Calculated properties

| Compound | Space group | Case | Method | Remark | Result | expt. |
|---|---|---|---|---|---|---|
| Sb₄Te₅Se | P1 | - | RPBE | - | computed gap between filled and empty levels 0.123 eV | - |
| Sn₂S₃Se | Cm | isolated sheet, 1 layer | PBE+D3 | doubtful | hole mass (harmonic mean over directions) 0.452 m_e | - |
| InAl₃N₄ | P3m1 | neutral In vacancy, 32-atom cell | PBEsol | doubtful: the moment doesn't fit the electron count, so bands are partly filled on this k-mesh | net spin moment of the cell 1.998 μB; largest spin moment on one atom 0.351 μB | - |
| Ge3Si | C2/m | P substituting for Si, under +1% of biaxial strain in the (11-20) plane, 1 in 8 | SevenNet-l3i5 (machine-learned potential) | - | substitution energy 0.06 eV | - |
| CoNi | R3̄m | (112̄0) surface plane, 3.7 Å film | LDA | - | work function 4.58 eV | - |
| WMo3S8 | Pmm2 | neutral W-on-Mo antisite (site 2 of 3), 24-atom cell, from the pure elements | LDA | doubtful: it includes the strain energy of another functional's geometry | formation energy 0.16 eV | - |
| Ta₃Nb₂VAsP₅ | Cm | - | MACE-MPA-0 (machine-learned potential) | - | shear modulus (Hill average) 119.5 GPa; Young's modulus (Hill average) 299.1 GPa; highest zone-centre vibration of the computed cell 357.6 cm⁻¹; energy of mixing from Ta3Nb3AsP5 and Ta3V3AsP5 in the Cm structure -4.397 meV/atom | - |
| GaAl₃As₃Sb | R3m | neutral Ga vacancy, 32-atom cell, from the pure elements | PET-MAD-S 1.6 (machine-learned potential) | - | formation energy 3.35 eV | - |
| Föppl-structure LiO | - | (112̄0) surface plane, 4.7 Å film | PBE | - | ionization potential 4.42 eV | - |
| Sn₃SiGe₄ | R3 | - | optB86b-vdW | doubtful: it includes the strain energy of another functional's geometry | formation energy 0.16 eV/atom | - |
| ScAsSeTe2 | - | sheet | PBE | - | lattice constant a 4.008 Å; mean distance to the nearest neighbour 2.823 Å; height between the outermost atoms 6.654 Å; mean distance from As to its 6 nearest neighbours 2.857 Å | - |
| diamond-cubic Ge | - | - | WC | - | volume 23.0 Å³/atom | volume 22.63 Å³/atom (298 K, diffraction) |
| HfZrO₄ | P2₁/m | (0 1 0) surface plane, 3.6 Å film | PBEsol | - | computed band gap 3.65 eV | - |
| PdF₄ | I4₁md | (1 0 0) surface plane, 13.2 Å film | PBE | - | ionization potential 8.60 eV | - |
| LiPd₂Cu | Fm3̄m | (1 1 0) surface plane, 6.4 Å film | r2SCAN | doubtful | density of states within about 0.2 eV of the Fermi level 0.463 states/eV per atom | - |
| WGeSi | Cmcm | - | PBE | - | volume 14.6 Å³/atom | - |
| NaAgSc₂Te₂Se₂ | P4/mmm | substitutional Ni impurity at the Ag site, 1 in 4 | r2SCAN | - | density of states within about 0.4 eV of the Fermi level 0.228 states/eV per atom; spin polarisation near the Fermi level 7.45 %; net spin moment of the cell 1.835 μB; largest spin moment on one atom 1.197 μB | - |
| LuScSi₂O₇ | C2 | substitutional N impurity at the O site (site 3 of 4), 1 in 21 | PBE | - | net spin moment of the cell 0.999 μB; largest spin moment on one atom 0.504 μB | - |
| Ga4AlSb2As3 | Cm | - | r2SCAN | - | volume 25.1 Å³/atom | - |
| ScAlO₃ | R3c | substitutional Mg impurity at the Al site, 1 in 8 | r2SCAN+rVV10 | doubtful: it includes the strain energy of another functional's geometry | substitution energy 3.81 eV | - |
| Na₆PbO₅ | I4mm | (1 0 0) surface plane, 11.7 Å film | PBE | - | computed smallest direct gap 0.232 eV | - |
| SnSiGe₂ | Cm | - | GFN1-xTB (tight binding) | - | transverse speed of sound in a polycrystal 2.452 km/s; elastic Debye temperature 278.9 K | - |
| ZnBi | Pbca | (0 0 1) surface plane, 8.3 Å film | PBE | - | electron affinity 3.83 eV | - |
| PaPt₃ | P6₃/mmc | (0001) surface plane, 7.5 Å film | r2SCAN | - | mean distance to the nearest neighbour 2.844 Å; distance between the film's outermost nuclei 4.933 Å; shortest distance between two atoms 2.835 Å | - |